{"compound": "CuAu-I-type platinum manganese", "experiment": "volume 14.66 Å³/atom (diffraction)", "method": "PBEsol", "mean atomic volume [Å3/atom]": 14.0}